Calculated properties

compound; symmetry; system; functional; calculated VBM–CBM gap [eV]; lab value
Ti2NiSi; P4/mmm; at the lattice parameters of V2NiSi; HSE06; 0.0; -
3R-MoS2; R3m; +3.6% shear strain between [1-100] and [0001]; RS-DDH; 1.4; -
AlCu3; Cmmm; at the lattice parameters of NiCu3; HSE06; 0.0; -
HfNiCuAl; Imm2; -; HSE06; 0.0; -
ordered Mg0.25Cd0.75Te; Amm2; -; RS-DDH; 1.9; -
CsRbTl2Hg2S4; P2; -; DSH+SOC; 2.8; -
LuIn2GaN4; P3m1; -; TPSSh; 1.2; -
Cu3Au-type VIr3; -; -; LDA; 0.0; -
Al2InGaN4; Amm2; -; PBEsol; 1.6; -
BaPdAlSi2; I4mm; -; HSE06; 0.0; -
Rb2NaAgTiSe4; C222; -; r2SCAN50; 4.8; -
VO; P-62m; -; PBEsol+DMFT; 0.0; -
Li2ThGeSe2S2; P2/m; -; HSE06; 1.4; -
CaLa2Al2; Cmmm; -; HSE06; 0.0; -
Al5C3N; P6_3mc; +3% biaxial strain parallel to (10-10); GW (G₀W₀@PBEsol); 1.3; unstrained Al5C3N (alloy, P63/mmc): band gap 2.2 eV
AlBN2; R3m; -; TASK; 4.4; -
KNaPb2Br6; R3; -; LC-ωPBE; 7.9; -
LaCu; P6_3/mmc; at the lattice parameters of LaIr; HSEsol; 0.0; -
ScHfRhZn; P4mm; -; LDA (VWN); 0.0; -
hcp metallic silver; -; -; optB88-vdW; 0.0; Ag (Fm-3m): band gap 0 eV (a metal, no gap)
Ba2Ca2IBr7; Cm; -; rVV10; 3.4; -
SrTe; P63/mmc; +1.2% uniaxial strain along [11-20]; LDA; 1.7; unstrained SrTe (Fm-3m): smallest direct gap 3.6 eV (optical spectroscopy)
W4SeS3Te4; Cm; -; rVV10; 0.9; -
CoPt8; I4/mmm; at a pressure of 5 GPa; HSE06; 0.0; -